First-principles data

formula  space group  system  experiment  theory  remark  result
Au8Ag2InGa  P2/m  -  -  PET-MAD-S 1.6 (machine-learned potential)  -  energy difference ΔE with respect to the C2/m ordered configuration -0.606 meV atom⁻¹
Hf3NiRh2  P4/mmm  -  -  MACE-MPA-0 (machine-learned potential)  -  formation energy from the elements -0.7 eV/atom
RbCdCl2Br  P4/mmm  -  -  CAM-B3LYP  -  calculated smallest valence-to-conduction band gap at the same k-point 6.012 eV; G_Hill 13.87 GPa; E_Hill 36.43 GPa; single-crystal elastic constant C11 59.14 GPa; single-crystal elastic constant C12 22.11 GPa; single-crystal elastic constant C13 19.43 GPa
Ta3Ni4  I4/mmm  -  -  AM05  doubtful: it includes the strain energy of another functional's geometry  formation energy from the elements -0.3 eV/atom
SnS2  -  sheet, in-plane strain: +2.4%, biaxial  -  r2SCAN meta-GGA  -  electron affinity 5.3 eV
ordered Cd0.25Hg0.75S  R3m  -  -  r2SCAN meta-GGA  -  atomic volume 26 A^3/atom
Ti4Mo3  Cm  +2% biaxial strain in the (010) plane, other dimensions held  -  r2SCAN meta-GGA  -  density of electronic states g(E) within roughly 0.2 eV on either side of the Fermi level 1.107 states/eV per atom; ΔE vs. the undeformed cell 13.73 meV atom⁻¹; average in-plane stress (tensile positive) 6.486 GPa
MoRu8  I4/mmm  -  -  r2SCAN meta-GGA  -  density of electronic states g(E) within roughly 0.2 eV on either side of the Fermi level 1.053 states/eV per atom; G_Hill 173.2 GPa; E_Hill 441.1 GPa; single-crystal elastic constant C11 597.9 GPa; single-crystal elastic constant C12 123.5 GPa; single-crystal elastic constant C13 251.6 GPa
Li2NbF6  P-31m  -  a = 4.963, c = 4.617 Å (Li2ZrF6 type, powder, X-ray diffraction)  r2SCAN meta-GGA  -  length of lattice vector a 4.913 Å; lattice parameter c 4.602 Å; calculated density 3.812 g/cm3; mean NN distance 1.992 Å
La4ZnCdAs8  I-42m  +1.5% uniaxial strain along [100]  -  MS0  -  density of electronic states g(E) within roughly 0.4 eV on either side of the Fermi level 0.253 states/eV per atom
NpOSe  P4/nmm  +2.4% uniaxial strain along [100]  unstrained NpOSe (P4/nmm): volume 17.31 Å³/atom (100 K, diffraction)  MACE-MPA-0 (machine-learned potential)  -  atomic volume 18 A^3/atom
Cd5SnS5Te  P3m1  -  -  BEEF-vdW  -  atomic volume 24 A^3/atom